alpha-tin monoxide (#129), two-dimensional crystal, 4 layers thick; DFT (LDA); IP 4.36 eV; vs experiment: SnO (P4/nmm): ionisation energy = 4.65 eV (film, p-type, measured in air, photoelectron spectroscopy in air)
δ-gallium selenide, two-dimensional crystal, 3 layers thick; r²SCAN+D3(BJ); IP 5.55 eV; vs experiment: GaSe (P-6m2): ionisation energy = 5.4 eV (ultraviolet photoemission in ultrahigh vacuum)
zircon-type lutetium orthovanadate, (110) surface, film 7.5 angstroms in thickness; r²SCAN+rVV10; IP 7.88 eV
BiSbSeTe2 (#160), two-dimensional crystal, 2 layers thick; PBE+D3(BJ) (remark: doubtful); IP 4.66 eV